DFT results

Calculations on CaInCl3 in R3m, rhombohedral with GW (G0W0 from r²SCAN) yield a computed band gap of 6.12 eV.
With r2SCAN, we obtain for Y4Ir3Au in P4/mmm, tetragonal (at 3 GPa) a volume of 20.3 Å³ per atom.
Calculations on MgLa2VO6 in R-3, rhombohedral with PBEsol yield a volume of 11.7 Å³ per atom.
Calculations on CoNi3 in P-6m2, hexagonal (+1% biaxial strain in the (0001) plane) with r²SCAN+rVV10 yield a density of states within about 0.2 eV of the Fermi level of 1.184 states/eV per atom, a mean Fermi velocity of 2.958 10⁵ m/s, a spin polarisation near the Fermi level of -76.20 %, a largest spin moment on one atom of 1.996 μB, an energy relative to the unstrained cell of 3.289 meV/atom and a mean in-plane stress, positive in tension of 4.688 GPa. Measurements on unstrained CoNi3 (alloy, Fm-3m) find an ordered moment of 1.9 μB (for Co, neutron diffuse scattering).
With LDA, we obtain for Fe3N2 in R-3c, rhombohedral (spins 120° order) (remark: doubtful) a volume of 8.2 Å³ per atom.
Calculations on TiMoN2 in P-3m1, trigonal with MACE-MPA-0 (machine-learned potential) yield a bulk modulus of 360 GPa.
With HSE06, we obtain for Zn2SbTi3O8 in R-3m, rhombohedral (+2% biaxial strain in the (10-10) plane, other dimensions held) a computed band gap of 0.00 eV.
Calculations on PtZn in Pmmn, orthorhombic with HISS yield a volume of 14.5 Å³ per atom. Experimentally, PtZn (P4/mmm) has a volume of 14.40 Å³/atom (diffraction).
Calculations on AgRhSi2 in P21/m, monoclinic with PBEsol yield a density of states within about 0.2 eV of the Fermi level of 0.274 states/eV per atom, a shear modulus (Hill average) of 28.10 GPa, a Young's modulus (Hill average) of 78.43 GPa, a Poisson's ratio (Hill average) of 0.395, a longitudinal speed of sound in a polycrystal of 4.722 km/s and a transverse speed of sound in a polycrystal of 1.964 km/s.
Calculations on Pb2CdBeS4 in P3m1, trigonal with LDA (remark: doubtful: it includes the strain energy of another functional's geometry) yield an energy of formation of -0.50 eV per atom.
With PBEsol, we obtain for BaSrO4 in C2/m, monoclinic (at 16 GPa) (remark: doubtful) a lattice constant a of 6.359 Å.
With vdW-DF3-opt1, we obtain for Zr3AlO in Cmcm, orthorhombic (+1.5% biaxial strain in the (001) plane) a density of states within about 0.2 eV of the Fermi level of 0.593 states/eV per atom.
Calculations on HfZrLiCuSn4 in Pmm2, orthorhombic with PBEsol yield a volume of 19.6 Å³ per atom.
With PBEsol, we obtain for La4Ru4AlGa in C2, monoclinic (-2.4% biaxial strain in the (100) plane) a computed band gap of 0.00 eV.
Calculations on HfZr2CoNi2Al3 in Amm2, orthorhombic with PBEsol yield a density of states within about 0.2 eV of the Fermi level of 0.695 states/eV per atom.
Calculations on In3Al2N2P3 in R3m, rhombohedral (-3% biaxial strain in the (0001) plane) with GAM yield a computed band gap of 0.00 eV.
Calculations on Ca2IrInO6 in C2/m, monoclinic with r2SCAN yield a density of states within about 0.2 eV of the Fermi level of 0.415 states/eV per atom and a largest spin moment on one atom of 1.166 μB.
With HSE06+D3(BJ), we obtain for GeBi6Te10 in R-3m (-3.6% biaxial strain in the (0001) plane, other dimensions held) a computed smallest direct gap of 0.960 eV.
Calculations on In4BAs3Sb2 in Cm, monoclinic with optB88-vdW (remark: doubtful: it includes the strain energy of another functional's geometry) yield an energy of formation of -0.02 eV per atom.
Calculations on CsLiGeF6 in P312, trigonal with PET-MAD-S 1.6 (machine-learned potential) (remark: without LO-TO splitting) yield a top optical phonon of 604 cm⁻¹.
With PBEsol+SOC, we obtain for Y2Ni4AlSi3 in P-4m2 a density of states within about 0.2 eV of the Fermi level of 0.544 states/eV per atom.
With PBEsol, we obtain for BeMnS2 in I-42d, tetragonal (at 3 GPa) a net moment of 0.00 μB per atom.
Calculations on Zr2Fe2In in P4/mbm, tetragonal with MACE-MPA-0 (machine-learned potential) yield a shear modulus (Hill average) of 47.86 GPa, a Young's modulus (Hill average) of 122.2 GPa, an elastic constant C11 of 159.4 GPa, an elastic constant C12 of 58.81 GPa, an elastic constant C13 of 73.14 GPa and an elastic constant C33 of 102.7 GPa.
With MACE-MPA-0 (machine-learned potential), we obtain for MgSc2ZrO6 in R3, rhombohedral a lowest optical phonon at the zone centre (negative if imaginary) of 177.2 cm⁻¹.